DFT results

YPt2Pd (P4/mmm, tetragonal) was studied in DFT-HSE06, where its density of states within about 0.2 eV of the Fermi level equals 0.361 states/eV per atom, its mean Fermi velocity equals 6.445 10⁵ m/s, its shear modulus (Hill average) equals 73.17 GPa, its Young's modulus (Hill average) equals 191.3 GPa, its elastic constant C11 equals 235.7 GPa and its elastic constant C12 equals 135.1 GPa. Within PBE0, wurtzite beryllium oxide (P6_3mc, hexagonal) (-0.75% biaxial strain parallel to (11-20)) is found to have a calculated band gap of 10.4 eV. When unstrained BeO (wurtzite, P63mc) is measured, the band gap is 10.6 eV. Within DFT-PBEsol, InMoO4F (C2/m, monoclinic) (under uniaxial strain of +1.5% in the [001] direction) is found to have a volume of 18 Å³ per atom. VCu5 (Cmmm) was studied in MACE-MPA-0 (machine-learned potential) (remark: not the ground state), where its bulk modulus equals 128 GPa. Ta2CN (Amm2) was studied in r2SCAN+rVV10, where its density of states within about 0.4 eV of the Fermi level equals 0.299 states/eV per atom. Ti6InGa (P-6m2, hexagonal) was studied in MACE-MPA-0 (machine-learned potential), where its volume equals 17 Å³ per atom. Within AM05, PtCu4 (I4/m) is found to have a formation energy of -0.1 eV per atom. YNiSi (P4/nmm, tetragonal) was studied in DFT-r2SCAN, where its formation energy equals -0.8 eV per atom. TiAgAl2 (P-6m2) was studied in DFT-r2SCAN, where its volume equals 16 Å³ per atom. Within DFT (LDA), KBaSb (P6_3/mmc, hexagonal) is found to have a formation energy of -0.8 eV per atom. Within PET-OMat-S (machine-learned potential), NiCo2Al3 (P4/mmm) (remark: without LO-TO splitting) is found to have a highest zone-center phonon of 365 cm⁻¹. Within DFT-r2SCAN, ZrRuPdGa (I-4m2) is found to have a lattice constant a of 4.240 Å, a lattice constant c of 7.042 Å, a density of 9.666 g/cm³ and a mean distance to the nearest neighbour of 2.756 Å. HfPdGe (Pnma) was studied in DFT-PBEsol, where its elastic Debye temperature equals 348.0 K. GeSi5 (I-4m2, tetragonal) (at 1 gigapascals) was studied in DFT-PBEsol (remark: doubtful: two programs disagree under PBEsol), where its lattice thermal conductivity along the c axis at 300 K equals 45.90 W/(m K). ZnInAlSeTe3 (P1, triclinic) was studied in HSE12 (remark: doubtful), where its electron effective mass equals 0.18 electron masses. LaYCu2Se4 (P-3m1, trigonal) was studied in DFT-PBEsol, where its elastic constant C44 equals -1.58 GPa. KSrBi (P4/nmm, tetragonal) was studied in DFT-r2SCAN, where its volume equals 46 Å³ per atom. In4Te3 (tetraindium tritelluride) (R-3m, rhombohedral) (constrained to the Bi4Te3 lattice) was studied in mTASK, where its density of states within about 0.2 eV of the Fermi level equals 0.393 states/eV per atom. Ir10CoNi (I4/mmm, tetragonal) was studied in PBEsol+DMFT, where its largest lasting moment of a d shell in the paramagnet equals 0.862 μB, its largest instantaneous moment of a d shell equals 1.634 μB and its mass enhancement of the quasiparticles equals 1.416. Within DFT-r2SCAN, Cu3Al3SeS5 (P31m, trigonal) is found to have a volume of 19 Å³ per atom. Within DFT-HSE06, TaVSi2Sb2 (P4mm, tetragonal) is found to have a volume of 17 Å³ per atom. Within DFT-PBEsol, LuCoIrGe2 (I-4m2, tetragonal) (-1.5% biaxial strain parallel to (001)) is found to have a lowest optical phonon at the zone centre (negative if imaginary) of 96.05 cm⁻¹. Within DFT (LDA), Cs4LiI5 (R-3m, rhombohedral) (remark: doubtful: it includes the strain energy of another functional's geometry) is found to have a formation energy of -1.7 eV per atom. Within PBEsol+DMFT, MgNi2Sb (Immm, orthorhombic) is found to have a calculated band gap of 0.0 eV.